First-principles data

With r2SCAN meta-GGA, we obtain for HfTa2N2 in R-3m an average volume per atom of 12.9 Å³ per atom. With the Boltzmann equation for a metal (r2SCAN, scaled by Ziman's formula, with PBEsol's spin-orbit correction), we obtain for LiPtTe in F-43m (spin-orbit: if heavy) a phonon-limited resistivity at 77 K from the Ziman formula (r2SCAN, including any spin-orbit correction) of 4.52 micro-ohm cm. Calculations on Tb3HfS6 in P2_1/m with r2SCAN+rVV10 yield an average volume per atom of 20.3 Å³ per atom. Calculations on Sb4O5F2 in P21/c with r2SCAN+D4 yield an average volume per atom of 18.0 Å³ per atom. Calculations on Mg6Cd2SeS7 in P3m1 (temperature: 300) with HSE06 hybrid DFT yield a c-axis lattice thermal conductivity at 300 K from the Boltzmann transport equation with HSE06 of 2.76 W/m-K. With Boltzmann equation in r2SCAN, we obtain for beryllium silicate in I-42d (temperature: 300, grain: 20) a Tr(κ_L)/3 at 300 K from DFT (r2SCAN) and the Boltzmann transport equation of 85.19 W/m-K, a lattice contribution to the thermal conductivity along the least conducting axis at 300 K, calculated by solving the BTE with the r²SCAN functional of 84.32 W/m-K, a κ_L,max/κ_L,min at 300 K (r2SCAN, BTE) of 1.02, an average relative linewidth ⟨Γ/ω⟩ at 300 K from the r2SCAN phonon Boltzmann equation of 0.30 %, a wave-like tunneling fraction of the lattice thermal conductivity at 300 K from the Boltzmann transport equation with r2SCAN of 1.00 % and an average lattice thermal conductivity at 300 K for a grain size of 20 nm (r2SCAN) of 18.1 W/m-K. With r2SCAN+rVV10, we obtain for Tl4TiO3S in P2_1/m an average volume per atom of 22.9 Å³ per atom. With r2SCAN meta-GGA, we obtain for Y2MnO5 in C2/m a volumetric mass density of 5.07 g cm⁻³, a decomposition energy (negative if stable) of 32 meV atom⁻¹ and a cohesive energy E_c of 6.41 eV atom⁻¹. With r2SCAN+U, we obtain for ordered scheelite-type bismuth iron molybdate a bulk modulus B_0 of 82 GPa. Calculations on a (211) slab of Rh2Te in Fm-3m with DFT (PBEsol) yield an E_surf of 0.96 J m⁻². With r2SCAN+rVV10, we obtain for InSn4Sb7 in P3m1 a calculated band gap of 0.00 eV. With r2SCAN meta-GGA, we obtain for AlTi4N5 in P3m1 an average volume per atom of 9.8 Å³ per atom. With r2SCAN+U, we obtain for NiCoO2 in R-3m a shear modulus G of 93 GPa and a Young modulus of 242 GPa. With DFT (PBEsol), we obtain for MgTi3N4 in Pm-3m a formation energy per atom of -1.69 eV atom⁻¹. With r2SCAN+rVV10, we obtain for AlSi2P in R3m a shear modulus G of 58 GPa and a Young modulus of 145 GPa. With r2SCAN meta-GGA, we obtain for a (101) slab of Ta5W2Mo2B2 in Cmmm a WF of 4.57 eV. Calculations on CsPrS2 in R-3m with a fit to the RPA's screening (on r2SCAN's bands) yield a reciprocal screening length of 1.21 Å⁻¹. With the Boltzmann equation for a metal (on r2SCAN's electron-phonon coupling, with PBEsol's spin-orbit correction), we obtain for TaW3 in Fm-3m (spin-orbit: if heavy) a ρ_ph(300 K) of 5.05 micro-ohm cm, a minimum over directions of the phonon-limited resistivity ρ at 300 K (r2SCAN, with SOC correction if any) of 5.05 micro-ohm cm, a ratio of worst-direction to best-direction resistivity in r2SCAN, after any SOC correction of 1.00, an electron mean free path λ at 300 K (r2SCAN, with any SOC correction) of 23.2 nm, a Drude relaxation time at 300 K (r2SCAN, with any spin-orbit correction) of 22.2 fs and a line resistivity at 8 nm linewidth and 300 K (square cross-section, r2SCAN with any spin-orbit coupling correction) of 21.3 micro-ohm cm. With Boltzmann transport in two models of scattering (r2SCAN's bands fitted to HSE06's, with spin-orbit coupling), we obtain for Sc2WB6 in P6/mmm a two-signed Seebeck coefficient at 600 K of 0.0 uV/K. With r2SCAN meta-GGA, we obtain for a (01-11) slab of trigonal yttrium oxysulfide an IP of 5.40 eV. With r2SCAN meta-GGA, we obtain for Ni3Zn in Pm-3m a formation energy per atom of -0.10 eV atom⁻¹. Calculations on K2Mg3Te4 in Pm with r2SCAN+rVV10 yield a magnetic moment per atom of 0.00 μB/atom. With r2SCAN meta-GGA, we obtain for ThSi2-type BaGe2 in I41/amd a magnetic moment per atom of 0.00 μB/atom. With r2SCAN meta-GGA, we obtain for BeTi4O9 in C2/c a magnetic moment per atom of 0.00 μB/atom. Calculations on Ba4NiP2 in I-42d with r2SCAN meta-GGA yield a volumetric mass density of 4.83 g cm⁻³, a decomposition energy (negative if stable) of 110 meV atom⁻¹ and a cohesive energy E_c of 3.58 eV atom⁻¹. Calculations on antiperovskite Sr3SbN in Pm-3m (temperature: 600, bands: hse06, carriers: holes, doping: 19) with phonons at Γ and the response to a field (r2SCAN+rVV10) yield a total (electronic + ionic) dielectric constant passed to AMSET of 27.4 and an effective phonon energy for polar optical scattering of 32 meV. With r2SCAN+rVV10, we obtain for a (100) slab of sulvanite Cu3VS4 in P-43m (remark: may be polar) an E_surf of 0.87 J m⁻². With r2SCAN meta-GGA, we obtain for a (211) slab of thallium antimonide in Fm-3m (remark: perhaps lowered by a distortion) an E_surf of 0.25 J m⁻². Calculations on NiBe3 in Fm-3m (spin-orbit: if heavy) with isotropic Eliashberg theory in r2SCAN yield a r2SCAN-based isotropic Migdal–Eliashberg critical temperature corrected for spin-orbit interaction where applicable of 1.8 K. Calculations on a (10-11) slab of titanium digermanide in P6_222 with r2SCAN meta-GGA yield an E_surf of 1.25 J m⁻². With r2SCAN meta-GGA, we obtain for β-B2O3 in Cmc21 an average volume per atom of 7.5 Å³ per atom. In experiments on B2O3 (P3121), the volume is 9.05 Å³/atom (diffraction). With AMSET without the carriers' screening of phonons (r2SCAN's bands fitted to HSE06's, with spin-orbit coupling), we obtain for Sr2HgSn in Fm-3m (temperature: 600, bands: hse06, carriers: electrons, doping: 19) a μ_n at 600 K from AMSET of 689 cm² V⁻¹ s⁻¹, an AMSET electron mobility along the second-best axis at 600 K of 689 cm² V⁻¹ s⁻¹, a fraction of electron scattering due to polar phonons in the pure crystal at 600 K of 89 %, a Fröhlich scattering rate for electrons in the pristine material at 600 K of 17.2 per ps, an AMSET-calculated mobility at 600 K for an electron concentration of 10¹⁹ cm⁻³ of 609 cm² V⁻¹ s⁻¹ and an electrical conductivity at an electron concentration of 10¹⁹ cm⁻³ and 600 K (AMSET) of 2386 S/cm.